Thermal expansion at 300 K, by material and method

hexagonal VSi2
- calculated, PET-OMAD-S (machine-learned potential): 8.12 10⁻⁶/K
- calculated, PBEsol: 7.659 10⁻⁶/K
- measured: 11.2 10⁻⁶/K (298 K)
- measured: 11 10⁻⁶/K (hexagonal)

rock-salt NaCl (Fm-3m)
- calculated, LDA: 32.02 10⁻⁶/K
- calculated, r2SCAN+rVV10, quasi-harmonic to first order: 33.9 10⁻⁶/K
- calculated, PET-OMAD-S (machine-learned potential): 36.99 10⁻⁶/K
- calculated, PBEsol: 37.75 10⁻⁶/K
- calculated, PBE: 41.15 10⁻⁶/K
- measured: 40 10⁻⁶/K (cubic, single crystal, 298 K)
- measured: 40.4 10⁻⁶/K (NaCl structure, 300 K, X-ray diffraction)
- measured: 41.1 10⁻⁶/K (300 K)
- measured: 40.5 10⁻⁶/K (rock salt, 298 K)

M-NdNbO4
- calculated, PBEsol, quasi-harmonic to first order: 11.2 10⁻⁶/K
- calculated, r2SCAN, quasi-harmonic to first order: 15.7 10⁻⁶/K
- calculated, PBEsol: 12.4 10⁻⁶/K
- measured: 10.3 10⁻⁶/K (fergusonite, dilatometry)

rock-salt LiCl (Fm-3m)
- calculated, LDA: 35.84 10⁻⁶/K
- calculated, PET-OMAD-S (machine-learned potential): 46.3 10⁻⁶/K
- calculated, PBEsol: 41.11 10⁻⁶/K
- calculated, PBE: 50.29 10⁻⁶/K
- measured: 43.8 10⁻⁶/K (300 K)
- measured: 44 10⁻⁶/K
- measured: 44.8 10⁻⁶/K (crystallites supported on Dy2O3/MgO catalyst, from shift of d-values below melting, high-temperature XRD)

BiB3O6 (C2)
- calculated, r2SCAN+rVV10, quasi-harmonic to first order: 13.1 10⁻⁶/K
- calculated, r2SCAN+rVV10: 13.7 10⁻⁶/K
- measured: 50.4 10⁻⁶/K (along b, 298.15 to 572.65 K, principal coefficient α2)

Pb (Fm-3m)
- calculated, PET-OMAD-S (machine-learned potential): 31.5 10⁻⁶/K
- calculated, LDA: 22.01 10⁻⁶/K
- calculated, PBE: 26.46 10⁻⁶/K
- calculated, PBEsol: 23.18 10⁻⁶/K
- calculated, r2SCAN: 30.64 10⁻⁶/K
- measured: 29.3 10⁻⁶/K (sheet and pipe)
- measured: 29 10⁻⁶/K (typical value)
- measured: 29.4 10⁻⁶/K (A1 (fcc), 273 to 373 K)

B1 PbTe
- calculated, PBEsol: 18.51 10⁻⁶/K
- calculated, LDA: 16.43 10⁻⁶/K
- calculated, r2SCAN+rVV10: 20 10⁻⁶/K
- calculated, PBE: 25.25 10⁻⁶/K
- calculated, r2SCAN, quasi-harmonic to first order: 25 10⁻⁶/K
- calculated, PET-OMAD-S (machine-learned potential): 25.21 10⁻⁶/K
- measured: 19.8 10⁻⁶/K (300 K)
- measured: 19.6 10⁻⁶/K (powder, 300 K, smoothed fit to measured a(T), Rietveld refinement)
- measured: 20 10⁻⁶/K (rock-salt, 300 K)
- measured: 19.91 10⁻⁶/K (300 K, neutron powder diffraction)

LaB6 (Pm-3m)
- calculated, r2SCAN, quasi-harmonic to first order: 5.2 10⁻⁶/K
- calculated, PBEsol: 5.08 10⁻⁶/K
- calculated, r2SCAN, fully quasi-harmonic: 5.3 10⁻⁶/K
- calculated, PET-MAD, quasi-harmonic to first order (on a structure that the potential relaxed and DFT didn't), by a learned potential: 8.8 10⁻⁶/K
- calculated, PBEsol, quasi-harmonic to first order: 5.3 10⁻⁶/K
- calculated, PBEsol, fully quasi-harmonic: 5.5 10⁻⁶/K
- calculated, r2SCAN: 5.3 10⁻⁶/K
- calculated, PET-OMat, quasi-harmonic to first order (on a structure that the potential relaxed and DFT didn't), by a learned potential: 5.5 10⁻⁶/K
- measured: 6.4 10⁻⁶/K (cubic, ceramic)
- measured: 6.3 10⁻⁶/K (cubic)

yttrium gallium garnet (Y3Ga5O12)
- calculated, r2SCAN, quasi-harmonic to first order: 7.1 10⁻⁶/K
- calculated, r2SCAN: 7.4 10⁻⁶/K
- measured: 4.5 10⁻⁶/K (garnet, single crystal, 298 K, approximate average of literature data)

rock-salt LaS
- calculated, r2SCAN+rVV10, quasi-harmonic to first order: 9.3 10⁻⁶/K
- calculated, PBEsol: 9.677 10⁻⁶/K
- calculated, PBEsol, quasi-harmonic to first order: 9.2 10⁻⁶/K
- calculated, r2SCAN, quasi-harmonic to first order: 9.9 10⁻⁶/K
- calculated, r2SCAN: 10.4 10⁻⁶/K
- calculated, r2SCAN+rVV10: 9.7 10⁻⁶/K
- measured: 11.6 10⁻⁶/K (cubic)
- measured: 11.5 10⁻⁶/K

alpha-Mg3Sb2
- calculated, PBEsol: 17.29 10⁻⁶/K
- calculated, PET-OMAD-S (machine-learned potential): 20.06 10⁻⁶/K
- measured: 22.3 10⁻⁶/K (polycrystal, 300 to 773 K, dilatometry)

1T-PtTe2
- calculated, PBEsol: 10.03 10⁻⁶/K
- calculated, r2SCAN+rVV10: 11.7 10⁻⁶/K
- measured: 5.8 10⁻⁶/K (Cd(OH)2 type, powder, along a, 293 to 1143 K, high-temperature X-ray diffraction)
- measured: 27 10⁻⁶/K (Cd(OH)2 type, powder, along c, 293 to 864 K, high-temperature X-ray diffraction)

rhombohedral Bi2Se3 (R-3m)
- calculated, r2SCAN+rVV10: 14.5 10⁻⁶/K
- measured: 13.67 10⁻⁶/K (at 270 K, by x-ray diffraction, on a powder)

scheelite-type CaMoO4 (I41/a)
- calculated, r2SCAN: 11.64 10⁻⁶/K
- calculated, PBEsol: 12.48 10⁻⁶/K
- calculated, PET-OMAD-S (machine-learned potential): 14.44 10⁻⁶/K
- measured: 15.9 10⁻⁶/K (scheelite, polycrystal, 298 to 1123 K, dilatometry)

sillenite-type Bi12GeO20
- calculated, r2SCAN: 16 10⁻⁶/K
- measured: 16.8 10⁻⁶/K (cubic)

Cu (Fm-3m)
- calculated, PET-OMAD-S (machine-learned potential): 15.73 10⁻⁶/K
- calculated, PBEsol: 14.09 10⁻⁶/K
- calculated, r2SCAN: 14.7 10⁻⁶/K
- calculated, fully quasi-harmonic phonons in HSE06 (with r2SCAN's k-mesh correction): 20.2 10⁻⁶/K
- calculated, PBE: 16.35 10⁻⁶/K
- calculated, LDA: 13.23 10⁻⁶/K
- calculated, r2SCAN, quasi-harmonic to first order: 14.7 10⁻⁶/K
- calculated, first-order quasi-harmonic phonons in HSE06 (with r2SCAN's k-mesh correction): 18 10⁻⁶/K
- measured: 17 10⁻⁶/K (cubic, 298 K)
- measured: 16.7 10⁻⁶/K (298 K)
- measured: 16.6 10⁻⁶/K (fcc, 293 K)
- measured: 16 10⁻⁶/K (bonding wire)